tetragonal ordered Ga₀.₂Sc₀.₈N (space group I4/m), on the lattice of InSc4N5 / PET-OMat-S (machine-learned potential) (remark: without LO-TO splitting) / ω_max(Γ) 514 1/cm
tetragonal NaAgO (space group I4/mmm), +2% uniaxial strain along [001] / PBE (remark: without LO-TO splitting) / ω_max(Γ) 485 1/cm
cubic VMn (space group Pm-3m) / PBEsol (remark: without LO-TO splitting) / ω_max(Γ) 258 1/cm
orthorhombic Pt₅Ni₃ (space group Cmm2) / MEAM (force field) (remark: without LO-TO splitting) / ω_max(Γ) 228 1/cm
rhombohedral ordered Ge₀.₇₅Si₀.₂₅ (space group R3m), +2.4% biaxial strain in the (11-20) plane, other dimensions held / GFN1-xTB (tight binding) (remark: without LO-TO splitting) / ω_max(Γ) 296 1/cm
CaBe2As2 (space group P-3m1), -1% uniaxial strain along [0001] / r2SCAN (remark: without LO-TO splitting) / ω_max(Γ) 485 1/cm
monoclinic AlGa₂BN₄ (space group Pm) / MACE-MPA-0 (machine-learned potential) (remark: without LO-TO splitting) / ω_max(Γ) 867 1/cm
antifluorite Mg₂Si, on the lattice of Mg2Ge / TPSS (remark: without LO-TO splitting) / ω_max(Γ) 268 1/cm; vs lab value: unstrained Mg2Si (Fm-3m): highest zone-centre phonon 267 cm⁻¹ (at 300 K)
trigonal Hg₄SSeTe₂ (space group P3m1) / MACE-MPA-0 (machine-learned potential) (remark: without LO-TO splitting) / ω_max(Γ) 219 1/cm
BaAl2HfO6 (space group P4/mmm) / PBEsol (remark: without LO-TO splitting) / ω_max(Γ) 866 1/cm
rhombohedral ordered InP₀.₇₅Sb₀.₂₅ (space group R3m) / PBEsol (remark: without LO-TO splitting) / ω_max(Γ) 314 1/cm
rock-salt VC (space group Fm-3m) / LDA (remark: without LO-TO splitting) / ω_max(Γ) 577 1/cm
rhombohedral ZrSn₃Se₈ (space group R-3m) / PET-OMAD-S (machine-learned potential) (remark: without LO-TO splitting) / ω_max(Γ) 233 1/cm
PbTe, sheet, on the lattice of SnTe / SevenNet-l3i5 (machine-learned potential) (remark: without LO-TO splitting) / ω_max(Γ) 115 1/cm
Zr2GeSiS2 (space group P-4m2), +0.8% biaxial strain in the (001) plane / PBEsol (remark: without LO-TO splitting) / ω_max(Γ) 318 1/cm
monoclinic Na₃BS₃ (space group C2/c) / PBEsol (remark: without LO-TO splitting) / ω_max(Γ) 797 1/cm
rhombohedral CdMnSe₂ (space group R3m) / PBEsol (remark: not the ground state; without LO-TO splitting) / ω_max(Γ) 224 1/cm
tetragonal ZrMnC (space group I-4m2) / PET-OMat-S (machine-learned potential) (remark: without LO-TO splitting) / ω_max(Γ) 703 1/cm
β-LiAl (space group Fd-3m), +2% biaxial strain in the (111) plane / MACE-MPA-0 (machine-learned potential) (remark: without LO-TO splitting) / ω_max(Γ) 360 1/cm
theta-Al₂O₃, +3% biaxial strain in the (001) plane, other dimensions held / PBEsol (remark: without LO-TO splitting) / ω_max(Γ) 783 1/cm; vs lab value: unstrained Al2O3 (corundum, R-3c): highest zone-centre phonon 751 cm⁻¹ (ceramic, Raman backscattering)
tetragonal BaAl₂ZrO₆ (space group I-42m) / SevenNet-0 (machine-learned potential) (remark: without LO-TO splitting) / ω_max(Γ) 681 1/cm
AlN, +1.5% shear strain between [0001] and [1-100] / PBEsol (remark: without LO-TO splitting) / ω_max(Γ) 715 1/cm; vs lab value: AlN (F-43m): highest zone-centre phonon 646 cm⁻¹ (film, infrared spectroscopic ellipsometry)
trigonal GaAlAsSb (space group P3m1) / PET-OMAD-S (machine-learned potential) (remark: without LO-TO splitting) / ω_max(Γ) 319 1/cm
B2 NiGa (space group Pm-3m) / r2SCAN (remark: without LO-TO splitting) / ω_max(Γ) 213 1/cm
Si3C2Ge (space group P3m1) / PET-OMAD-S (machine-learned potential) (remark: without LO-TO splitting) / ω_max(Γ) 858 1/cm
orthorhombic HfSnSe₄ (space group Imma), on the lattice of HfSnS4 / r2SCAN (remark: without LO-TO splitting) / ω_max(Γ) 250 1/cm
rhombohedral ZnGeN₂ (space group R3m) / PBE (remark: without LO-TO splitting) / ω_max(Γ) 723 1/cm; vs lab value: ZnGeN2 (Pna21): highest zone-centre phonon 785.9 cm⁻¹ (single crystal, polarized micro-Raman)
AsSbSeTe₂, isolated sheet / PBE (remark: without LO-TO splitting) / ω_max(Γ) 192 1/cm
tetragonal Y₂Sc₂AlN₅ (space group I4/mmm) / PET-OMAD-S (machine-learned potential) (remark: without LO-TO splitting) / ω_max(Γ) 796 1/cm
orthorhombic NbNBr (space group Cmmm) / PET-OMat-S (machine-learned potential) (remark: without LO-TO splitting) / ω_max(Γ) 772 1/cm
La3Al (space group Pm-3m), on the lattice of La3In / PET-OMat-S (machine-learned potential) (remark: without LO-TO splitting) / ω_max(Γ) 121 1/cm
SiGe (space group P-3m1), -4.5% uniaxial strain along [0001] / Tersoff (force field) (remark: without LO-TO splitting) / ω_max(Γ) 541 1/cm; vs lab value: Si0.5Ge0.5 (diamond-type random alloy, Fd-3m): highest zone-centre phonon 490 cm⁻¹ (film, 300 K, Raman scattering)